First-principles data

In experiments on WB (I41/amd), the formation enthalpy is -63 kJ/mol (α, tetragonal Bg α-MoB-type, 298 K).
Task: estimate the r2SCAN, corrected for spin-orbit coupling result for α-WB in I41/amd.
Answer: formation energy per atom -0.36 eV/atom

Q: What does MS2 give for xenotime YPO4 in I41/amd?
A: The formation energy per atom is -3.14 eV/atom.

Experimentally, DyFeO3 (Pnma) has a formation enthalpy of -1370 kJ/mol (298.15 K, solid-state electrochemical cells and DSC).
Q: What does r2SCAN0 give for dysprosium ferrite in Pnma?
A: The formation energy per atom is -3.06 eV/atom.

Task: estimate the vdW-DF2 result for Pd(IO3)2 in Pbca.
Answer: formation energy per atom -0.39 eV/atom

In experiments on RbC8 (Fddd), the formation enthalpy is -48.5 kJ/mol, or -0.0559 eV/atom (from graphite and excess metal).
Q: What does DFT-PBEsol give for rubidium graphite in Fddd?
A: The formation energy per atom is -0.06 eV/atom.

In the lab, NbSn0.3333 (alloy, Pm-3n) shows a formation enthalpy of -21.59 kJ/mol (298 K, Knudsen effusion mass spectrometry at high temperature).
Q: What does r2SCAN+D3 give for A15 niobium-three-tin in Pm-3n?
A: The formation energy per atom is -0.25 eV/atom.

Measurements on OsS2 (Pa-3) find a formation enthalpy of -34.9 kcal/mol (298 K).
Q: What does HSEsol give for pyrite-type osmium(IV) sulfide?
A: The formation energy per atom is -0.64 eV/atom.

Experiment gives EuS (Fm-3m) a formation enthalpy of -443.5 kJ/mol.
Task: estimate the DFT-PBEsol result for rock-salt europium sulphide in Fm-3m.
Answer: formation energy per atom -2.26 eV/atom

Task: estimate the DFT-PBEsol result for SnGeS3 in P21/c.
Answer: formation energy per atom -0.40 eV/atom

In the lab, LaSb (Fm-3m) shows a formation enthalpy of -261.1 kJ/mol (300 K, direct-reaction isoperibol calorimetry).
Q: What does r2SCAN+D3 give for rock-salt lanthanum monoantimonide in Fm-3m?
A: The formation energy per atom is -1.53 eV/atom.

When ThO2 (Fm-3m) is measured, the formation enthalpy is -1226.4 kJ/mol (fluorite, 298 K, combustion calorimetry).
Task: estimate the DFT-r2SCAN result for ThO2 in Fm-3m.
Answer: formation energy per atom -4.19 eV/atom

Task: estimate the rVV10 result for cubic zirconium tungstate in P213.
Answer: formation energy per atom -2.62 eV/atom

Experimentally, LiTaO3 (R3c) has a formation enthalpy of -1416 kJ/mol (rhombohedral, powder, 298 K, oxide melt solution calorimetry with thermochemical cycle).
Q: What does DFT-r2SCAN give for ferroelectric lithium metatantalate in R3c?
A: The formation energy per atom is -2.94 eV/atom.

Q: What does RPBE give for copper iron diselenide in P-42m?
A: The formation energy per atom is -0.28 eV/atom.

Task: estimate the revTPSS result for mercury thiochromite in Fd-3m.
Answer: formation energy per atom -0.60 eV/atom

In the lab, BeCl2 (Ibam) shows a formation enthalpy of -117.1 kcal/mol (α', direct combustion of elements).
Task: estimate the LAK result for SiS2-type beryllium dichloride.
Answer: formation energy per atom -1.67 eV/atom

Task: estimate the revTPSS result for caesium tetrachloromercurate in Pnma.
Answer: formation energy per atom -1.48 eV/atom

Task: estimate the PBE0 result for Ir3Ge7-type trimolybdenum heptaantimonide.
Answer: formation energy per atom -0.05 eV/atom

In experiments on CdSe (hexagonal, P63mc), the formation enthalpy is -136 kJ/mol, or -0.705 eV/atom.
Q: What does AM05 give for zinc-blende CdSe in F-43m?
A: The formation energy per atom is -0.59 eV/atom.

Task: estimate the PBE+D3 result for CrPdO2 in R-3m.
Answer: formation energy per atom -1.36 eV/atom

In experiments on Bi2O3 (P21/c), the formation enthalpy is -138 kcal/mol (298 K).
Q: What does vdW-DF3-opt2 give for alpha-Bi2O3 in P21/c?
A: The formation energy per atom is -1.35 eV/atom.

When Mg2SiO4 (Pnma) is measured, the formation enthalpy is -2177 kJ/mol (forsterite, 298.15 K).
Q: What does MS2 give for forsterite (dimagnesium silicate)?
A: The formation energy per atom is -2.90 eV/atom.

In the lab, Cu3Sn (phase not stated) shows a formation enthalpy of -8 kcal/mol, or -0.087 eV/atom (298 K).
Task: estimate the vdW-DF-cx result for epsilon-Cu3Sn in Cmcm.
Answer: formation energy per atom -0.01 eV/atom

In experiments on HoN (Fm-3m), the formation enthalpy is -356 kJ/mol (rock salt).
Q: What does RPBE give for rock-salt holmium(III) nitride?
A: The formation energy per atom is -1.55 eV/atom.

Task: estimate the DFT-r2SCAN result for Co3CeB2 in P6/mmm.
Answer: formation energy per atom -0.39 eV/atom

Experiment gives CdSnAs2 (I-42d) a formation enthalpy of -60.7 kJ/mol.
Q: What does RPBE give for chalcopyrite cadmium tin diarsenide?
A: The formation energy per atom is -0.12 eV/atom.

As measured, Pd3Zr (P63/mmc) has a formation enthalpy of -337.6 kJ/mol (powder, direct synthesis calorimetry).
Q: What does revTPSS give for Ni3Ti-type Pd3Zr?
A: The formation energy per atom is -0.85 eV/atom.

Task: estimate the vdW-DF-cx result for InRbS2 in C2/c.
Answer: formation energy per atom -1.00 eV/atom

In experiments on Fe2(SeO3)3 (phase not stated), the formation enthalpy is -1706.2 kJ/mol (298 K).
Task: estimate the HSEsol result for iron(III) selenite in P63/m.
Answer: formation energy per atom -1.15 eV/atom

Task: estimate the r2SCAN+D3 result for 3R-copper indium oxide.
Answer: formation energy per atom -1.33 eV/atom

Q: What does optB86b-vdW give for Nb2CAs MAX phase in P63/mmc?
A: The formation energy per atom is -0.72 eV/atom.

In experiments on ZrSi2 (Cmcm), the formation enthalpy is -159 kJ/mol (C49, 298 K).
Q: What does PBE0 give for ZrSi2 in Cmcm?
A: The formation energy per atom is -0.70 eV/atom.